In experiments on InSe (P63/mmc), the band gap is 1.34 eV (single crystal, 17 K, optical absorption edge). At the PBE+D4+SOC level, beta-InSe (space group P63/mmc) shows a calculated direct gap Eg,dir of 0.375 eV. At the r2SCAN meta-GGA level, AlIn2Ga3P6 (space group Cm) shows a crystallographic density Dx of 4.054 g/cc, a mean distance to the closest neighbouring atom of 2.327 Å, an a-axis lattice constant of 13.34 Å, a cell length b of 3.939 Å, a unit-cell edge length c of 11.30 Å and a conventional-cell β of 116.0 °. According to LAK, N substituting for O (6-fold site) in A-type Y2O3 (space group P-3m1) (16.7% N) has a total magnetic moment per cell of 1 μ_B and a largest on-site spin moment of 0.567 μ_B. According to r2SCAN meta-GGA, GeO8Si2Sn (space group Imm2, No. 44) has a crystallographic density Dx of 5.604 g/cc, a mean distance to the closest neighbouring atom of 1.802 Å, an a-axis lattice constant of 6.147 Å, a cell length b of 6.307 Å, a unit-cell edge length c of 5.740 Å and an average nearest-neighbor distance around Sn (CN = 6) of 2.005 Å.